DFT results

crystal	symmetry	case	method	remark	result	expt.
GeInO7SiY	P1	-	DFT-PBE	-	m_e* 0.40 m_0	-
CdMg3O6Zn2	Cm	under biaxial strain of +2% in the (001) plane, other dimensions fixed	DFT-PBEsol	doubtful	hole conductivity effective mass (directional harmonic mean) 0.960 m_0	-
CoAgAlAs	Pm	-2.25% biaxial strain in the (001) plane	DFT-PBEsol	-	density of states within about 0.2 eV of the Fermi energy 0.544 states/eV per atom	-
In2IrLi	Fm-3m	-	DFT (LDA)	-	density of states within about 0.2 eV of the Fermi energy 0.354 states/eV per atom; ⟨v_F⟩ 9.126 10⁵ m/s; Hill-averaged shear modulus G_H 44.10 GPa; E_VRH 118.6 GPa; elastic stiffness constant C11 151.7 GPa; elastic stiffness constant C12 115.7 GPa	-
TiNbN2	I41/amd	-	WC	doubtful: it includes the strain energy of another functional's geometry	energy relative to the P-6m2 phase -93.52 meV atom⁻¹	-
O7ScSi2Y	C2	biaxial ε_∥ = +1%, (001) plane	CHGNet 0.3.0 (machine-learned potential)	-	E_strained − E_unstrained 1.421 meV atom⁻¹; mean in-plane stress (negative in compression) 1.794 GPa	-
CuPPd	P-62m	-	PET-OMat-S (machine-learned potential)	-	bulk modulus B_0 143 GPa	-
LaNb2O8Y	C2	-1% uniaxial deformation along [010]	r2SCAN+rVV10	-	V/N 12.9 Å³ per atom	-
CdSe2Zn	P3m1	-	TPSS	-	hole conductivity effective mass (directional harmonic mean) 0.261 m_0	-
CHfN2Ti2	Imm2	[100] axis strained by +1%, remaining dimensions unchanged	DFT-PBE	-	density of states within about 0.2 eV of the Fermi energy 0.367 states/eV per atom	-
calcite-type BO3Sc	-	-	DFT-r2SCAN	-	theoretical band gap E_g 4.76 eV	-
Ag5PdSn2	Pmm2	-	PET-OMat-S (machine-learned potential)	-	E_f -0.11 eV atom⁻¹	-
Ru	-	-	BLYP	-	theoretical band gap E_g 0.00 eV	band gap = 0 eV (hexagonal, a metal, no gap)
Ge3S2Se2Sn	Pm	+2.4% uniaxial deformation along [010]	rev-vdW-DF2	-	a-axis length 4.246 Å; b-axis lattice constant 3.966 Å; c-axis lattice parameter 11.05 Å; density ρ 4.988 g cm⁻³; average nearest-neighbor distance 2.517 Å; distance from germanium to the closest atom in its first coordination shell 2.401 Å	-
MoS4Zr	P2/m	under 4 GPa pressure	rev-vdW-DF2	-	maximum first-shell bond length around molybdenum 2.435 Å; relative volume variation -7.031 %	-
AsSe	Fm-3m	-	DFT-PBEsol	doubtful	density of states within about 0.2 eV of the Fermi energy 0.642 states/eV per atom; ⟨v_F⟩ 12.81 10⁵ m/s	-
PdCu4Al4Sn	Cm	-	PET-OMat-S (machine-learned potential)	without LO-TO splitting	highest-frequency Γ mode without LO–TO splitting 370 cm-1	-
Co3Cu3Sn2	R3m	-	DFT (LDA)	-	density ρ 9.039 g cm⁻³; average nearest-neighbor distance 2.408 Å; a-axis length 3.926 Å; c-axis lattice parameter 24.97 Å; mean first-shell distance ⟨R⟩ for the Cu site 2.585 Å	-
AgAlSn2O6	P4/mmm	-	MACE-MPA-0 (machine-learned potential)	-	lowest q = 0 optical phonon frequency ν_opt (minus sign if imaginary) -349.4 cm-1	-
LiNaSe6Ta2	R3	-	DFT-PBE	-	lowest q = 0 optical phonon frequency ν_opt (minus sign if imaginary) 40.67 cm-1	-
GaIn3N4	C2/m	-	DFT-PBEsol	doubtful: the gap is so narrow that the bands may be inverted	m_e* 0.08 m_0	-
CsLiNb2O6	R3	-	MACE-MPA-0+D3(BJ) (machine-learned potential)	-	lowest q = 0 optical phonon frequency ν_opt (minus sign if imaginary) 54.20 cm-1	-
Ba3O9Sn2Zr	Cmmm	-	rigid-ion Morse (force field)	without LO-TO splitting	highest-frequency Γ mode without LO–TO splitting 856 cm-1	-
GaIn3P4	P-43m	biaxial ε_∥ = -3%, (001) plane	HSE06@PBE	-	theoretical band gap E_g 1.62 eV	In0.75Ga0.25P (P63mc): band gap = 1.6 eV (nanostructure, 10 K, photoluminescence assigned to band-to-band emission)
HfO4Zr	P-4m2	-	rev-vdW-DF2	-	E_f -3.71 eV atom⁻¹	-
AlAs2Ga3In4P6	Pm	biaxial ε_∥ = -1.6%, (001) plane	GFN1-xTB (tight binding)	-	E_strained − E_unstrained 4.784 meV atom⁻¹; mean in-plane stress (negative in compression) -2.016 GPa	-
CuPt-ordered GaInSb2	-	biaxial ε_∥ = -2.4%, (0001) plane	DFT-PBEsol	-	V/N 30.5 Å³ per atom	-
CdSeSnTe	Ima2	-	DFT-PBE	-	E_f -0.29 eV atom⁻¹	-
AlB5P6	Cm	-	GFN1-xTB (tight binding)	-	m_e* 0.17 m_0	-
Sn4S3Se	C2/m	-	HSE06@PBE	doubtful: the step to a band edge, which was taken from another method's bands, may not hold here	theoretical band gap E_g 0.00 eV	SnS0.75Se0.25 (alloy, orthorhombic, Pnma): smallest direct gap = 1.2 eV (film, UV-Vis transmission)
HfSe4V	Pc	-	HSEsol	-	maximum site-projected spin moment 1.865 μB	-
AsV	Pnma	keeping the FeAs lattice	DFT-PBEsol	-	density of states within about 0.2 eV of the Fermi energy 0.437 states/eV per atom	-